DFT results

Task: estimate the PET-OMat-S (machine-learned potential) result for Mn<sub>2</sub>Fe<sub>2</sub>PtNi<sub>5</sub> (P4mm) (-1% [001] uniaxial strain).
Answer: volume 12 Å³/atom

Q: What does PBE+D3(BJ) give for Rb<sub>2</sub>NaAlF<sub>6</sub> (Fm-3m) (fixed K<sub>2</sub>NaAlF<sub>6</sub> cell) (remark: doubtful)?
A: The hole mass (harmonic mean over directions) is 3.959 m_e.

Q: What does DFT (PBE) give for Hf<sub>2</sub>TaNbC<sub>4</sub> (Imma) (Imma ordered phase, 62% dissimilar pairs)?
A: The density is 11.91 g/cm³, the mean distance to the nearest neighbour is 2.264 Å, the lattice constant a is 6.440 Å, the lattice constant b is 9.117 Å and the lattice constant c is 6.448 Å.

Task: estimate the DFT (PBE) result for In<sub>3</sub>Li<sub>5</sub>O<sub>4</sub> (Pm).
Answer: density 3.953 g/cm³, mean distance to the nearest neighbour 1.932 Å, lattice constant a 5.572 Å, lattice constant b 6.288 Å, lattice constant c 5.998 Å and β of the conventional cell 117.6 °

Task: estimate the revPBE result for PdPtTe<sub>2</sub> (P-3m1) (at 4 GPa).
Answer: volume 22 Å³/atom

Q: What does DFT (PBEsol) give for Ta<sub>2</sub>GaAl (Cmmm)?
A: The density of states within about 0.2 eV of the Fermi level is 0.408 states/eV per atom and the mean Fermi velocity is 5.513 10⁵ m/s.

Task: estimate the SevenNet-l3i5 (machine-learned potential) result for PtRhCu2 (R3m).
Answer: formation energy 0.0 eV/atom

Q: What does DFT (PBEsol) give for CsRbGe<sub>2</sub>Cl<sub>6</sub> (Pm) (remark: without LO-TO splitting)?
A: The highest zone-center phonon is 314 cm-1.

Task: estimate the DFT (PBEsol) result for In<sub>3</sub>P<sub>2</sub>As (Cm) (-1% (001) biaxial strain).
Answer: lattice constant a 18.12 Å, lattice constant b 4.168 Å, lattice constant c 8.479 Å, density 5.129 g/cm³, mean distance to the nearest neighbour 2.549 Å and shortest distance from P to its first shell of neighbours 2.535 Å

Task: estimate the DFT (PBE) result for AuScO3 (C2/c).
Answer: volume 13 Å³/atom

Task: estimate the DFT-LDA result for an atomically thin sheet of InSe.
Answer: hole mass (harmonic mean over directions) 3.605 m_e

Q: What does PW91 give for BaMnSb<sub>2</sub> (I4/mmm) (remark: not the ground state)?
A: The density of states within about 0.2 eV of the Fermi level is 0.818 states/eV per atom, the spin polarisation near the Fermi level is -17.25 % and the largest spin moment on one atom is 3.819 μB.
In experiments on it, the ordered moment is 3.95 μB (for Mn, at 4 K, by neutron diffraction, on a single crystal).

Task: estimate the optB88-vdW result for NbC (P-6m2).
Answer: volume 12 Å³/atom
Measurements on NbC (Fm-3m) find a volume of 11.16 Å³/atom (diffraction).

Task: estimate the DFT (PBEsol) result for AgAl (P-6m2) (+2.4% [0001] uniaxial strain, lateral dimensions fixed).
Answer: density of states within about 0.2 eV of the Fermi level 0.274 states/eV per atom, mean Fermi velocity 9.733 10⁵ m/s and uniaxial stress, positive in tension 4.217 GPa

Task: estimate the PW91 result for alpha-CsSnI3 (Pm-3m) (-1.6% uniaxial strain along [001]).
Answer: volume 49 Å³/atom
Experiment gives unstrained CsSnI3 (Pnma) a volume of 43.59 Å³/atom (300 K, diffraction).

Task: estimate the PET-OMat-S (machine-learned potential) result for Ni<sub>4</sub>SiGe<sub>3</sub> (Pmn2<sub>1</sub>) (+3% [001] uniaxial strain).
Answer: energy relative to the unstrained cell 3.458 meV/atom and uniaxial stress, positive in tension 2.787 GPa

Q: What does PBE0@PBE give for Cd<sub>8</sub>S<sub>3</sub>Te<sub>5</sub> (P3m1)?
A: The theoretical band gap is 1.5 eV.

Q: What does DFT (PBEsol) give for Mn<sub>2</sub>AlAs<sub>3</sub> (P-6m2) (at 9 GPa)?
A: The magnetic moment is 0.0 μB/atom.

Task: estimate the DFT-LDA result for a sheet of V3S2Se4 (remark: doubtful).
Answer: work function 5.2 eV

Q: What does r2SCAN meta-GGA give for Zr<sub>3</sub>C<sub>2</sub> (P6<sub>3</sub>/mmc)?
A: The volume is 16 Å³/atom.

Task: estimate the rigid-ion Morse (force field) result for CoNiO<sub>2</sub> (P2/m) (+1.2% (001) biaxial strain) (remark: doubtful: it relaxed to a cell whose proportions differ from the given one's by over 8%).
Answer: energy relative to the unstrained cell 2.619 meV/atom and mean in-plane stress, positive in tension 3.620 GPa

Q: What does r2SCAN meta-GGA give for Sc<sub>3</sub>Al<sub>2</sub>GaN<sub>6</sub> (Pmm2)?
A: The formation energy is -1.5 eV/atom.

Q: What does PBE+D3(BJ) give for SnSSe (Cm) (-2% (001) biaxial strain)?
A: The electron effective mass is 0.30 m_e.

Task: estimate the HSE06@PBE result for GeSi5N8 (Pm).
Answer: theoretical band gap 5.6 eV

Q: What does r2SCAN meta-GGA give for K<sub>2</sub>AgFeF<sub>6</sub> (Fm-3m) (+2% [111] uniaxial strain) (remark: not the ground state)?
A: The largest spin moment on one atom is 4.234 μB.

Q: What does SevenNet-l3i5 (machine-learned potential) give for RhIrNiAl (R3m)?
A: The elastic constant C11 is 292.1 GPa, the elastic constant C12 is 268.8 GPa, the elastic constant C13 is 137.9 GPa, the elastic constant C33 is 368.3 GPa and the elastic constant C44 is -3.36 GPa.

Q: What does GW (G0W0@PBEsol) give for ScInN<sub>2</sub> (P4/mmm) (at 3 GPa)?
A: The theoretical band gap is 1.1 eV.

Q: What does DFT (PBEsol) give for Zr4HfO10 (R-3m)?
A: The density is 7.212 g/cm³, the mean distance to the nearest neighbour is 2.188 Å, the lattice constant a is 3.578 Å, the lattice constant c is 43.82 Å and the mean distance from the Hf site to its 8 nearest neighbours is 2.185 Å.

Q: What does PET-OMAD-S (machine-learned potential) give for HfZr<sub>2</sub>N<sub>3</sub> (P-3m1) (-1.2% [11-20] uniaxial strain)?
A: The energy relative to the unstrained cell is 1.633 meV/atom and the uniaxial stress, positive in tension is -3.740 GPa.

Task: estimate the DFT (PBEsol) result for CsRbCl2 (P4/mmm).
Answer: lattice constant a 5.644 Å, lattice constant c 3.991 Å, density 3.779 g/cm³ and mean distance to the nearest neighbour 3.456 Å

Q: What does DFT (PBEsol) give for CuRh<sub>2</sub>Se<sub>4</sub> (Fd-3m)?
A: The lattice constant a is 10.23 Å, the density is 7.269 g/cm³, the mean distance to the nearest neighbour is 2.403 Å, the shortest distance from Rh to its first shell of neighbours is 2.466 Å and the longest distance from Rh to its first shell of neighbours is 2.466 Å.
As measured, it has a = 10.27 Å (cubic spinel, ceramic, X-ray diffraction).

Task: estimate the DFT (PBEsol) result for Si<sub>9</sub>C (Imm2) (sheared by +4.5% between the [001] and [010] axes).
Answer: mean distance to the nearest neighbour 2.172 Å, shortest distance from C to its first shell of neighbours 1.906 Å and longest distance from C to its first shell of neighbours 2.083 Å